Simulation summary

According to PBEsol, ScTiMn4 (F-43m) (uudd state) has a magnetic moment of 0.00 μB/atom.

At the vdW-DF2 level, SrFe2Se6 (P-31m) (at 1.5 GPa) (remark: doubtful: the cells may differ in a second way, such as a distortion that only some of them made, so their differences needn't come from the stated change) shows a magnetic moment of 0.22 μB/atom.

According to r2SCAN, Ni5Co2Sn (I4/mmm) has a magnetic moment of 0.76 μB/atom.

According to LDA, RhCoPtAl (Pmmm) (120° spiral spin structure) has a magnetic moment of 0.00 μB/atom.

According to r2SCAN, Cr2RhPt (Cmmm) (at the lattice parameters of V2RhPt) has a magnetic moment of 1.41 μB/atom.

At the r2SCAN level, Co2Ni3Pd3 (P2/m) (ε_[010] = -1%, uniaxial) shows a magnetic moment of 0.89 μB/atom.

According to rVV10, Fe3SnTe2 (P6_3/mmc) has a magnetic moment of 1.09 μB/atom.

At the r2SCAN level, CoIrNi2Si4 (Pmm2) shows a magnetic moment of 0.05 μB/atom.

According to r2SCAN+rVV10, LiFeHfTiO6 (R3) has a magnetic moment of 0.50 μB/atom.

At the r2SCAN level, Sc2Mn4SiGeC2 (Amm2) shows a magnetic moment of 0.69 μB/atom.

According to WC, CeAg3As2 (P-3m1) (at the lattice parameters of CeAg3Sb2) has a magnetic moment of 0.16 μB/atom.

According to WC, Sc3Co2Ga (P4/mmm) (spins ferromagnetic) has a magnetic moment of 0.10 μB/atom.

According to PBEsol, PtNi7 (P-6m2) (under biaxial strain of -1.2% in the (0001) plane) has a magnetic moment of 0.60 μB/atom.

At the r2SCAN+D4 level, C12H10CuN12 (P-1) shows a magnetic moment of 0.03 μB/atom.

According to v2-sregTM, B2 FeAl has a magnetic moment of 0.34 μB/atom.

According to r2SCAN, KTiCl3 (P6_3/mmc) (remark: doubtful) has a magnetic moment of 0.23 μB/atom.

At the r2SCAN+SOC level, UAsS (P4/nmm) shows a magnetic moment of 0.79 μB/atom. In experiments on UAsS (P4/nmm), the saturation moment per atom is 0.39 μB (4.2 K, spontaneous moment from easy-axis magnetisation).

At the optB88-vdW level, L10 PtFe (P4/mmm) (remark: not the ground state) shows a magnetic moment of 0.00 μB/atom. In the lab, PtFe (P4/mmm) shows a net moment of 1.7 μB/atom.

At the r2SCAN level, MnBPb (P21/m) shows a magnetic moment of 1.24 μB/atom.

According to MS-PBEl, BaTi2InO6 (Cm) (at the lattice parameters of BaTi2AlO6) has a magnetic moment of 0.10 μB/atom.

According to PBEsol, Ni2CrAl3O8 (R-3m) has a magnetic moment of 0.49 μB/atom.

According to HSE06, Co3Ru2Cu2 (C2/m) has a magnetic moment of 1.11 μB/atom.

According to HSE06+D3, β-oxygen (O) (under biaxial strain of +2% in the (0001) plane) has a magnetic moment of 1.00 μB/atom.

At the HSE06 level, Ca3HfTiMnO9 (P3m1) shows a magnetic moment of 0.20 μB/atom.

According to r2SCAN, Fe6Co (R-3m) (at 3 GPa) has a magnetic moment of 2.50 μB/atom.

At the PBEsol level, Pt2PdFe9 (P4/mmm) shows a magnetic moment of 2.04 μB/atom.

At the PBEsol level, WMo2Co2 (I4mm) shows a magnetic moment of 0.30 μB/atom.

According to PBEsol, UCu2P2 (P-3m1) (remark: doubtful) has a magnetic moment of 0.40 μB/atom.

At the r2SCAN+rVV10 level, Zr2ReTe6 (C2/m) (remark: doubtful) shows a magnetic moment of 0.19 μB/atom.

At the LDA level, TaCo4Cu (F-43m) (under biaxial strain of +1.5% in the (001) plane) (remark: doubtful) shows a magnetic moment of 0.46 μB/atom.

According to PBEsol, Mg4ZrScFe2Rh8 (I4/mmm) has a magnetic moment of 0.52 μB/atom.

At the r2SCAN level, MgReS4 (Cmmm) shows a magnetic moment of 0.15 μB/atom.